Calculated properties

Task: estimate the PET-MAD-S 1.6 (machine-learned potential) result for Hf2ZrNbN4 (No. 187).
Answer: elastic stiffness coefficient c44 156.9 GPa, ν (Hill average) 0.193, longitudinal wave speed c_L in a polycrystal 6.566 km/s, shear sound speed (polycrystalline) 4.048 km/s and Θ_D (elastic) 590.6 K

Task: estimate the PET-OMAD-S (machine-learned potential) result for Ta2S5 (No. 139).
Answer: elastic stiffness coefficient c44 9.09 GPa

Q: What does MEAM (force field) give for MnCo4Ni3 (No. 115)?
A: The elastic stiffness coefficient c44 is 94.18 GPa.

Q: What does CHGNet 0.3.0 (machine-learned potential) give for wurtzite GaAs (P63mc)?
A: The elastic stiffness coefficient c44 is 0.75 GPa, the ν (Hill average) is 0.404, the empirically estimated Vickers hardness is 0.800 GPa, the longitudinal wave speed c_L in a polycrystal is 2.560 km/s, the shear sound speed (polycrystalline) is 1.028 km/s and the Θ_D (elastic) is 120.2 K.
When GaAs (F-43m) is measured, the Poisson's ratio is 0.24, the Knoop hardness is 7.5 GPa, the longitudinal speed of sound is 5.15 km/s (acoustic velocity for backward Brillouin scattering), the transverse speed of sound is 3.35 km/s (single crystal, 300 K, piezoelectrically active shear mode) and the Debye temperature is 360 K (300 K).

Q: What does LDA give for Mo (molybdenum) (No. 229)?
A: The elastic stiffness coefficient c44 is 115.1 GPa, the ν (Hill average) is 0.304, the longitudinal wave speed c_L in a polycrystal is 6.732 km/s, the shear sound speed (polycrystalline) is 3.571 km/s and the Θ_D (elastic) is 480.0 K.
Measurements on Mo (Im-3m) find a C44 of 108.9 GPa (bcc, 298 K), a Poisson's ratio of 0.305 (treated as isotropic solid), a longitudinal speed of sound of 6250 m/s (298 K), a transverse speed of sound of 3505 m/s, or 3.505 km/s (293 K) and a Debye temperature of 460 K (calorimetric, natural isotopic composition).

Q: What does MACE-MPA-0 (machine-learned potential) give for LuPtNiSi2 (No. 107)?
A: The elastic stiffness coefficient c44 is 59.53 GPa.

Q: What does MACE-MPA-0 (machine-learned potential) give for Sc2O2Te (No. 139)?
A: The elastic stiffness coefficient c44 is 15.66 GPa, the ν (Hill average) is 0.301, the longitudinal wave speed c_L in a polycrystal is 5.141 km/s, the shear sound speed (polycrystalline) is 2.745 km/s and the Θ_D (elastic) is 359.8 K.

Task: estimate the PET-MAD-S 1.6 (machine-learned potential) result for TiSiC2 (No. 156).
Answer: elastic stiffness coefficient c44 94.81 GPa

Q: What does LAK give for Cu (copper) (No. 225)?
A: The elastic stiffness coefficient c44 is 96.30 GPa, the ν (Hill average) is 0.333, the longitudinal wave speed c_L in a polycrystal is 4.967 km/s, the shear sound speed (polycrystalline) is 2.488 km/s and the Θ_D (elastic) is 361.3 K.
As measured, it has a C44 of 75 GPa (from elastic measurements), a Poisson's ratio of 0.343 (rolled), a longitudinal speed of sound of 5.01 km/s (298 K), a transverse speed of sound of 2325 m/s, or 2.325 km/s (298 K, annealed) and a Debye temperature of 342 K (fcc, 0 K, calorimetric).

Q: What does Stillinger-Weber (force field) give for ordered ZnSe0.5Te0.5 (No. 160)?
A: The elastic stiffness coefficient c44 is 28.31 GPa, the ν (Hill average) is 0.316, the longitudinal wave speed c_L in a polycrystal is 4.722 km/s, the shear sound speed (polycrystalline) is 2.448 km/s and the Θ_D (elastic) is 276.6 K.

Task: estimate the PBE+D3(BJ) result for rhombohedral antimony triselenide (No. 166).
Answer: elastic stiffness coefficient c44 30.38 GPa and ν (Hill average) 0.233

Q: What does PBEsol give for AlCo (No. 221) (using the TiCo cell parameters)?
A: The elastic stiffness coefficient c44 is 104.2 GPa, the max. atomic spin moment m_s is 0.000 μB, the ν (Hill average) is 0.210, the longitudinal wave speed c_L in a polycrystal is 6.304 km/s, the shear sound speed (polycrystalline) is 3.820 km/s and the Θ_D (elastic) is 538.3 K.
Measurements on unstrained AlCo (Pm-3m) find a Debye temperature of 630 K (calorimetric, adiabatic low-temperature calorimetry).

Task: estimate the PBEsol result for Sr2VReS6 (No. 225).
Answer: elastic stiffness coefficient c44 33.21 GPa

Task: estimate the SevenNet-l3i5 (machine-learned potential) result for Ti3AlO6 (No. 146).
Answer: elastic stiffness coefficient c44 62.61 GPa

Task: estimate the MACE-MPA-0 (machine-learned potential) result for Li2BiAsO6 (No. 146).
Answer: elastic stiffness coefficient c44 7.89 GPa and ν (Hill average) 0.335

Q: What does EAM (force field) give for TaW3 (No. 166) (remark: doubtful: it relaxed to a cell whose proportions differ from the given one's by over 8%)?
A: The elastic stiffness coefficient c44 is 42.60 GPa.